Within MS-B86bl, inverse Heusler Fe₂CoGe (under biaxial strain of +1% in the (110) plane) is found to have a net spin moment of 1.26 μB/atom. In the lab, unstrained Fe2CoGe (F-43m) shows a saturation moment per atom of 1.25 μB (polycrystal, 5 K, SQUID magnetometry at 5 T).
FeCo₂Al₄ (space group I4/mmm) was studied in SCAN (remark: doubtful), where its net spin moment equals 0.03 μB/atom.
V₄Mo₃Co (space group P4/mmm) was studied in DFT-PBEsol, where its net spin moment equals 0.13 μB/atom.
Hg₅CrNi₂O₈ (space group P4/mmm) was studied in DFT (LDA) (remark: doubtful: the run may have ended in a false, metastable or unconverged electronic or spin state), where its net spin moment equals 0.00 μB/atom.
Rb4MoS4 (space group P-43m) (+3.6% shear strain between [110] and [001]) was studied in DFT-PBEsol, where its net spin moment equals 0.22 μB/atom.
Within rev-vdW-DF2, ferrous chloride (space group R3̄m) is found to have a net spin moment of 1.33 μB/atom. In the lab, it shows a saturation moment per atom of 1.467 μB (single crystal, in a saturating field, 4.2 K, saturation magnetisation above the metamagnetic transition).
Within DFT-PBEsol, Fe2AgGa3 (space group P4/mmm) (spins alternating (100) planes) is found to have a net spin moment of 0.00 μB/atom.
Pt₂FeNi₂Si₂ (space group C2/m) (all spins aligned parallel) was studied in DFT-PBEsol, where its net spin moment equals 0.29 μB/atom.
Within SOGGA11, TaFe₄Cd (space group F4̄3m) is found to have a net spin moment of 1.02 μB/atom.
V2GaS4 (space group I41/amd) (+2% uniaxial strain along [110], other dimensions held) was studied in DFT-PBEsol, where its net spin moment equals 0.00 μB/atom.
Within HSEsol, nickel oxide (space group Fm3̄m) (remark: not the ground state) is found to have a net spin moment of 1.00 μB/atom.
rutile VO2 (space group P42/mnm) (+1.5% shear strain between [001] and [100]) was studied in DFT-r2SCAN, where its net spin moment equals 0.33 μB/atom.
ZnMoF₆ (space group R3̄) was studied in DFT-HSE06, where its net spin moment equals 0.25 μB/atom.
Within v2-sregTM, TiCo₇ (space group P6̄m2) (under biaxial strain of -1.5% in the (0001) plane) (remark: doubtful) is found to have a net spin moment of 1.08 μB/atom.
Within DFT-PBEsol, Ti5FeSn2O (space group Cm) is found to have a net spin moment of 0.27 μB/atom.
MnPtO₃ (space group R3̄) was studied in DFT-HSE06, where its net spin moment equals 0.00 μB/atom.
Ni₆CuGe (space group P6̄m2) (+3% strain applied along the [11̄00] axis) was studied in DFT-r2SCAN, where its net spin moment equals 0.30 μB/atom.
Within DFT-PBEsol, CeScNi₂Bi₂ (space group P4̄m2) is found to have a net spin moment of 0.14 μB/atom.
Within rSCAN, MnN₂Se₂ (space group P3̄m1) is found to have a net spin moment of 0.60 μB/atom.
Within DFT (LDA), MnO₄ (space group P2/m) (AFM, alternating (010) planes) is found to have a net spin moment of 0.00 μB/atom.
PtNi₂CuCo₄ (space group P4mm) was studied in DFT (LDA), where its net spin moment equals 1.03 μB/atom.
Within PBEsol+SOC, MgFePd6 (space group P4/mmm) (-2% biaxial strain in the (001) plane) is found to have a net spin moment of 0.50 μB/atom.
Within DFT-PBEsol, Ba₂RuPbS₆ (space group P4/mmm) (under 2 GPa pressure) is found to have a net spin moment of 0.30 μB/atom.
Pb₂Cr₃As₂O₂ (space group I4̄m2) (under biaxial strain of -2% in the (001) plane) was studied in DFT-HSE06 (remark: doubtful), where its net spin moment equals 0.40 μB/atom.
Within r2SCAN+rVV10, TaMnSe₅ (space group P2₁/m) (remark: not the ground state) is found to have a net spin moment of 0.55 μB/atom.
Na₂VS₂F (space group C2/m) (sheared by +3.38% between the [010] and [100] axes) was studied in DFT (LDA), where its net spin moment equals 0.00 μB/atom.
Within v2-sregTM, PuGa (space group R3̄m) (remark: not the ground state) is found to have a net spin moment of 2.12 μB/atom.
Within DFT-r2SCAN, TaCoAgAl (space group F4̄3m) (same cell size and shape as TaRuAgAl) is found to have a net spin moment of 0.18 μB/atom.
Within DFT-HSE06, YFeC₂ (space group P4/nmm) (same cell size and shape as LuFeC₂) is found to have a net spin moment of 0.37 μB/atom.
MnPd₈ (space group I4/mmm) was studied in DFT-PBEsol (remark: doubtful: two programs disagree under PBEsol), where its net spin moment equals 0.57 μB/atom.
Within DFT-HSE06, EuAgSeF (space group P4/nmm) is found to have a net spin moment of 1.75 μB/atom.
Mn₂CoGe (space group F4̄3m) (under 4 GPa pressure) was studied in DFT-PBEsol, where its net spin moment equals 0.75 μB/atom. Measurements on Mn2CoGe (F-43m) at ambient pressure find a saturation moment per atom of 0.7475 μB (polycrystal, 5 K, SQUID).